Calculations on CsCrSb2S7 (space group C2) with DFT-LDA yield a net spin moment of 0.27 μ_B/atom.

Calculations on ZnAu₆Ti (space group P4/mmm, no. 123) with MGGAC yield a net spin moment of 0.21 μ_B/atom.

Calculations on SnPtU (space group F-43m, no. 216) with DFT-LDA yield a net spin moment of 0.67 μ_B/atom.

With PBE+U, we obtain for V₄CrRb₂O₁₃ (space group C2, no. 5) a net spin moment of 0.10 μ_B/atom.

With HSE, we obtain for RuSrBa₂S₆ (space group I4/m, no. 87) (under 3 GPa pressure) a net spin moment of 0.00 μ_B/atom.

When CoCr0.25Ga0.75 (alloy) is measured, the saturation moment per atom is 0.35 μB (0 K, quenched, bulk magnetic measurements). With optB88-vdW, we obtain for CrCo4Ga3 (space group P4/mmm) a net spin moment of 0.43 μ_B/atom.

With revTPSS, we obtain for AlRu₃YSb (space group P-6m2, no. 187) a net spin moment of 0.11 μ_B/atom.

Calculations on Ru₃Ge (space group Fm-3m, no. 225) (in the unit cell of Fe₃Ge) with LDA+SOC yield a net spin moment of 0.00 μ_B/atom.

With mTASK, we obtain for Au₄Ag₃InCo₂ (space group Amm2, no. 38) (remark: not the ground state) a net spin moment of 0.45 μ_B/atom.

With r²SCAN, we obtain for PdPtFe₆ (space group C2/m, no. 12) (C2/m ordering) (remark: doubtful: it relaxed to a cell whose proportions differ from the given one's by over 8%) a net spin moment of 2.30 μ_B/atom.

Experimentally, SnFe2Mn (P63/mmc) has a saturation moment per atom of 1.468 μB (polycrystal, 10 K). Calculations on SnFe₂Mn (space group P4/mmm, no. 123) with r²SCAN yield a net spin moment of 0.89 μ_B/atom.

Calculations on MoMn₂S₂Se₄ (space group P3m1, no. 156) with HSE yield a net spin moment of 0.67 μ_B/atom.